compound  symmetry  case  theory  calculated lowest direct bandgap [eV]  experiment
triclinic CdHg5S2Se4  P1  (001) biaxial strain, ε∥ = +1%, ε⊥ = 0  HSE  0.213  -
In2S3  R-3c  +4.5% shear strain between [0001] and [1-100]  GW (G0W0 from LDA)  1.396  unstrained In2S3 (β, tetragonal, spinel type, I41/amd): smallest direct gap = 2.03 eV
tetragonal Ag2WSe4  I-42m  -  rVV10  1.284  -
CuAu-ordered CuAlSe2  -  -  HSE06+D3(BJ)  2.142  CuAlSe2 (I-42d): band gap = 2.5 eV (optical absorption and thermoreflectance)